DFT results

GFN1-xTB (tight binding) predicts that W$_2$TiS$_5$Te [No. 8] (under biaxial strain of +1% in the (001) plane) (remark: doubtful: it relaxed to a cell whose proportions differ from the given one's by over 8%) has a volume of 17.4 Å³ per atom.
GGA-PBEsol predicts that Ti5BSn3 [P63/mcm] has a volume of 16.6 Å³ per atom.
SOGGA predicts that PtPd$_2$NiGe$_4$ [No. 6] (uniaxial strain ε = +1.5% along [001]) has a volume of 15.1 Å³ per atom.
MS0 gives Al$_3$S$_4$ [No. 12] a volume of 17.6 Å³ per atom.
GGA-PBEsol predicts that Fe$_2$Pt$_5$Ni$_2$Si [No. 123] has a volume of 13.2 Å³ per atom.
PET-OMat-S (machine-learned potential) predicts that Ni$_5$AgP [No. 123] has a volume of 12.2 Å³ per atom.
HSE06 predicts that SrSnO$_3$ (strontium stannate) [No. 74] (under biaxial strain of -2% in the (100) plane) has a volume of 12.9 Å³ per atom. Experimentally, unstrained SrSnO3 (Pnma) has a volume of 13.07 Å³/atom (diffraction).
PET-OMat-S (machine-learned potential) predicts that CeRhIn [No. 189] (under biaxial strain of +0.75% in the (0001) plane) has a volume of 22.3 Å³ per atom.
GGA-PBEsol gives MnRu$_2$Zn [No. 166] a volume of 12.8 Å³ per atom.
GGA-PBEsol gives CaZnBiSb [No. 139] (under biaxial strain of +0.5% in the (100) plane) a volume of 25.6 Å³ per atom.
GGA-PBEsol gives Hg2ZnTe3 [P-3m1] a volume of 25.6 Å³ per atom.
PET-MAD-S 1.6+D3(BJ) (machine-learned potential) gives AuVF$_6$ [No. 148] a volume of 13.6 Å³ per atom.
MS-PBEl predicts that B2 VRu [No. 221] (under 12 GPa) has a volume of 12.8 Å³ per atom. In the lab, VRu (Pm-3m) at ambient pressure shows a volume of 13.50 Å³/atom (diffraction).
HSE06 predicts that CsSrBi [P4/nmm] (at 2 GPa) has a volume of 45.5 Å³ per atom.
GGA-PBEsol predicts that MgScRhPt [No. 111] has a volume of 15.8 Å³ per atom.
GGA-PBEsol gives HfCo2Ga [Pm-3m] a volume of 13.3 Å³ per atom.
r²SCAN predicts that AlRuO$_3$ [No. 221] has a volume of 11.5 Å³ per atom.
r2SCAN+rVV10 gives C14 TiCr2 [P63/mmc] (at 6 GPa) a volume of 12.8 Å³ per atom. Experimentally, TiCr2 (P63/mmc) at ambient pressure has a volume of 14.05 Å³/atom (diffraction).
GGA-PBEsol predicts that Co$_3$RuNi$_4$Si$_4$ [No. 2] (under biaxial strain of +1% in the (100) plane) has a volume of 10.9 Å³ per atom.
r2SCAN+SOC gives Hf$_3$Pd$_2$Pb$_3$ [No. 189] a volume of 21.1 Å³ per atom.
GGA-PBEsol gives HfFe$_4$Al$_8$ [No. 139] (under 7.5 GPa) a volume of 13.0 Å³ per atom.
r²SCAN predicts that Co5Pd2Ni [R3m] has a volume of 11.9 Å³ per atom.
r²SCAN gives NaCu$_2$SbS$_4$ [No. 121] a volume of 21.6 Å³ per atom.
r²SCAN gives LaPt$_2$Zn$_2$ [No. 123] a volume of 19.6 Å³ per atom.